{"compound": "B₂NP", "space_group": "I4̄2d, #122", "system": "uniaxial [100] strain of +2%", "method": "PBEsol", "lowest optical phonon at the zone centre (negative if imaginary) [cm⁻¹]": 386.4, "mean lattice thermal conductivity at 300 K [W/(m K)]": 189.2, "lattice thermal conductivity across the c axis at 300 K [W/(m K)]": 196.7, "lattice thermal conductivity along the c axis at 300 K [W/(m K)]": 174.2, "mean lattice thermal conductivity at 300 K with a single isotope of each element [W/(m K)]": 203.0}
{"compound": "Ga₅PSb₄", "space_group": "R3m, #160", "system": "using the In₅PSb₄ cell parameters", "method": "PBEsol", "lowest optical phonon at the zone centre (negative if imaginary) [cm⁻¹]": 33.22}
{"compound": "Hf2Pt2S2Te5Se", "space_group": "Cm", "method": "r²SCAN", "lowest optical phonon at the zone centre (negative if imaginary) [cm⁻¹]": 52.20}
{"compound": "MoZn₂Ga", "space_group": "P4/mmm, #123", "method": "HSE06", "lowest optical phonon at the zone centre (negative if imaginary) [cm⁻¹]": 153.6}
{"compound": "Ti₂TaNbC₄", "space_group": "Pmmm, #47", "method": "PET-OMAD-S (machine-learned potential)", "lowest optical phonon at the zone centre (negative if imaginary) [cm⁻¹]": 134.3}
{"compound": "Pb2SnSe2Te", "space_group": "P3m1", "method": "LDA", "lowest optical phonon at the zone centre (negative if imaginary) [cm⁻¹]": 43.89}
{"compound": "HfAs", "space_group": "P4/nmm, #129", "method": "PBEsol", "lowest optical phonon at the zone centre (negative if imaginary) [cm⁻¹]": 57.89, "resistivity from phonons at 300 K (in the basal plane) [μΩ cm]": 18.70, "resistivity from phonons at 300 K (along c) [μΩ cm]": 54.96, "electron-phonon coupling constant λ": 0.541, "electrons' mean free path at 300 K [nm]": 5.346}
{"compound": "stannite-type Cu₂ZnGeTe₄", "method": "r²SCAN", "lowest optical phonon at the zone centre (negative if imaginary) [cm⁻¹]": 55.31, "mean lattice thermal conductivity at 300 K [W/(m K)]": 10.19, "lattice thermal conductivity across the c axis at 300 K [W/(m K)]": 10.71, "lattice thermal conductivity along the c axis at 300 K [W/(m K)]": 9.132, "mean lattice thermal conductivity at 300 K with a single isotope of each element [W/(m K)]": 10.46, "experimental value": "thermal conductivity 3.8 W/(m K) (295 K, less the electrons' part, room-temperature lattice conductivity)"}